First-principles data

crystal  symmetry  case  functional  remark  result  experiment
delafossite PtCoO2  -  Pt_Co[0] defect, 28-atom simulation cell  DFT-PBEsol  doubtful  D(E) averaged from about 0.4 eV below to about 0.4 eV above E_F 0.298 states/eV per atom  -
NbMoN2  P63/mmc  -  DFT-PBE  -  D(E) averaged from about 0.4 eV below to about 0.4 eV above E_F 0.339 states/eV per atom  -
Fe2Pt3Ni3  P4mm, No. 99  Au_Ni defect (next to 4 Fe, 6 Ni and 2 Pt), 16.7% Au doping  DFT (r2SCAN)  -  D(E) averaged from about 0.4 eV below to about 0.4 eV above E_F 0.692 states/eV per atom; spin polarisation near the Fermi level -52.31 %; total magnetic moment per cell 19.34 μ_B; largest local magnetic moment (spin contribution) 3.383 μ_B  -
L12 MnPt3  -  -  DFT (r2SCAN)  -  D(E) averaged from about 0.4 eV below to about 0.4 eV above E_F 0.690 states/eV per atom; spin polarisation near the Fermi level 14.90 %; largest local magnetic moment (spin contribution) 4.089 μ_B  ordered moment 3.64 μB (Cu3Au type, for Mn, ordered state)
shandite Rh3Sn2S2  R-3m  Fe substituting for Rh, 8.33% Fe  r2SCAN+rVV10  doubtful  D(E) averaged from about 0.4 eV below to about 0.4 eV above E_F 0.407 states/eV per atom  -
pyrite-type PtSb2  Pa-3  Pb substituting for Sb, 6.25% Pb  rev-vdW-DF2  -  D(E) averaged from about 0.4 eV below to about 0.4 eV above E_F 0.286 states/eV per atom  -
Y2CH2  P-3m1, No. 164  -  DFT (r2SCAN)  -  D(E) averaged from about 0.4 eV below to about 0.4 eV above E_F 0.093 states/eV per atom  -
PtZn  C2/m, No. 12  -  SCAN  -  D(E) averaged from about 0.4 eV below to about 0.4 eV above E_F 0.218 states/eV per atom  -
CoNi3Al4  R-3m, No. 166  Ru_Co defect, 1 in every 4 substituted  DFT (LDA)  -  D(E) averaged from about 0.4 eV below to about 0.4 eV above E_F 0.501 states/eV per atom  -
MgCu2 Laves phase  -  -  DFT (r2SCAN)  -  D(E) averaged from about 0.4 eV below to about 0.4 eV above E_F 0.398 states/eV per atom  -
rock-salt TaC  Fm-3m, No. 225  C_i[0] defect, 32-atom simulation cell  DFT (r2SCAN)  -  D(E) averaged from about 0.4 eV below to about 0.4 eV above E_F 0.272 states/eV per atom  -
SnSi2Ge3  P3m1, No. 156  -  optB88-vdW  -  D(E) averaged from about 0.4 eV below to about 0.4 eV above E_F 0.051 states/eV per atom  -
W3GeSi5  Fmm2, No. 42  V_Si[0] defect (next to 3 Ge, 2 Si and 5 W), 27-atom simulation cell  DFT (r2SCAN)  -  D(E) averaged from about 0.4 eV below to about 0.4 eV above E_F 0.328 states/eV per atom  -
Ag3Ir  Pm-3m, No. 221  -  DFT-PBEsol  -  D(E) averaged from about 0.4 eV below to about 0.4 eV above E_F 0.744 states/eV per atom; isotropically averaged Drude plasma energy 5.599 eV; direction-averaged ρλ 8.620 10⁻¹⁶ Ω m²; enthalpy of mixing ΔH_mix with respect to pure Fm-3m iridium and Fm-3m silver 414.3 meV atom⁻¹  -
Mn3Co3SO5  P31m, No. 157  -  DFT-PBEsol  not the ground state  D(E) averaged from about 0.4 eV below to about 0.4 eV above E_F 0.709 states/eV per atom; spin polarisation near the Fermi level 7.58 %; largest local magnetic moment (spin contribution) 3.681 μ_B  -
face-centered cubic Li  -  -  DFT (r2SCAN)  -  D(E) averaged from about 0.4 eV below to about 0.4 eV above E_F 0.460 states/eV per atom; isotropically averaged Drude plasma energy 6.899 eV; direction-averaged ρλ 9.594 10⁻¹⁶ Ω m²  Li (Im-3m): plasma energy 6.4 eV (by fitting optical data)
TaWSi2C4  P3m1, No. 156  Cu_i[0] defect, 32-atom simulation cell  DFT (r2SCAN)  -  D(E) averaged from about 0.4 eV below to about 0.4 eV above E_F 0.279 states/eV per atom  -
NiSb2  Pnnm  -  DFT-PBEsol  -  D(E) averaged from about 0.4 eV below to about 0.4 eV above E_F 0.432 states/eV per atom  -
ZrPtSe3Te  P3m1, No. 156  Zr_i[0] defect, 24-atom simulation cell  optB88-vdW  -  D(E) averaged from about 0.4 eV below to about 0.4 eV above E_F 0.472 states/eV per atom  -
Pt2PbO4  P-1, No. 2  N_O defect (site 4 of 4), 6.25% N doping  DFT-PBEsol  -  D(E) averaged from about 0.4 eV below to about 0.4 eV above E_F 0.333 states/eV per atom  -
IrPt2PdSi4  Pm  -  DFT (LDA)  -  D(E) averaged from about 0.4 eV below to about 0.4 eV above E_F 0.225 states/eV per atom  -
ZnSnCTe  R3m, No. 160  Sn_Zn[0] defect, 28-atom simulation cell  DFT-PBE  -  D(E) averaged from about 0.4 eV below to about 0.4 eV above E_F 0.217 states/eV per atom  -
Ti3InO6  R3  -  DFT-PBE  -  D(E) averaged from about 0.4 eV below to about 0.4 eV above E_F 0.563 states/eV per atom; spin polarisation near the Fermi level 65.78 %; largest local magnetic moment (spin contribution) 0.694 μ_B; ΔE_mix vs. R-3c In2O3 and R-3c Ti2O3 91.48 meV atom⁻¹  -
ThSi  Pnma, No. 62  Sc_Th defect, 1 in every 16 substituted  r2SCAN+SOC  -  D(E) averaged from about 0.4 eV below to about 0.4 eV above E_F 0.648 states/eV per atom  -
NbWS2Se2  P3m1  In substituting for Nb, 1 in 4  GFN1-xTB (tight binding)  doubtful: it relaxed to a cell whose proportions differ from the given one's by over 8%  D(E) averaged from about 0.4 eV below to about 0.4 eV above E_F 0.514 states/eV per atom  -
TiSe  P6_3/mmc, No. 194  B_i[0] defect, 36-atom simulation cell  DFT-PBEsol  -  D(E) averaged from about 0.4 eV below to about 0.4 eV above E_F 0.621 states/eV per atom  -
ordered Ta0.5Nb0.5  P4/nmm, No. 129  -  DFT-PBE  -  D(E) averaged from about 0.4 eV below to about 0.4 eV above E_F 1.363 states/eV per atom  -
HfTiIr2Si4  Pm  neutral Hf vacancy, 32-atom cell  DFT-PBEsol  -  D(E) averaged from about 0.4 eV below to about 0.4 eV above E_F 0.508 states/eV per atom  -
ZrMo2 Laves phase  -  -  DFT (LDA)  -  D(E) averaged from about 0.4 eV below to about 0.4 eV above E_F 0.648 states/eV per atom  -
CoNiB2  Amm2, No. 38  -  DFT-PBE  -  D(E) averaged from about 0.4 eV below to about 0.4 eV above E_F 0.488 states/eV per atom  -
Zr2Rh  I4/mcm  -  DFT (r2SCAN)  -  D(E) averaged from about 0.4 eV below to about 0.4 eV above E_F 1.180 states/eV per atom  -
NaCl-type ScAs  -  -  DFT (r2SCAN)  -  D(E) averaged from about 0.4 eV below to about 0.4 eV above E_F 0.115 states/eV per atom  -